compound	space group	system	method	IP [eV]	measured
SbSeO	C2	sheet, 4 layers	HSE06+D3(BJ)	5.35	-
LiInS2	Pna21	(100) surface, 10.3 Å film	hybrid DFT (HSE06)	6.63	-
ordered CdS<sub>0.4</sub>Se<sub>0.6</sub>	#5	(100)-oriented surface, slab thickness = 18.9 Å	TM	5.75	-
Cd<sub>3</sub>LiRbO<sub>4</sub>	#8	(010)-oriented surface, slab thickness = 3.7 Å	DFT (r2SCAN)	3.65	-
Cs2PoCl2Br4	I4/mmm	(101) surface, 12.5 Å film	SCAN+rVV10	6.61	-
Cr<sub>2</sub>Ta<sub>2</sub>O<sub>11</sub>	#166	two-dimensional (2D) nanosheet, layer number N = 1	N12-SX	9.46	-
AlNbC2	R-3m	(11-20) surface, 6.2 Å film	DFT (r2SCAN)	4.27	-
BiMnCsCl<sub>6</sub>	#149	(11-20)-oriented surface, slab thickness = 13.7 Å	hybrid DFT (HSE06)	7.32	-
Mg<sub>2</sub>RaS<sub>3</sub>	#71	(010)-oriented surface, slab thickness = 13.0 Å	DFT (PBEsol)	4.73	-
rutile tin(IV) oxide	-	(101)-oriented surface, slab thickness = 5.3 Å	DFT (r2SCAN)	7.58	SnO2 (rutile, P42/mnm): ionisation energy = 8.5 eV
IrAsTe	#198	(001)-oriented surface, slab thickness = 15.4 Å	DFT (PBEsol)	4.92	-
chalcopyrite SnCdSb<sub>2</sub>	-	(110)-oriented surface, slab thickness = 18.4 Å	DFT-LDA	4.61	-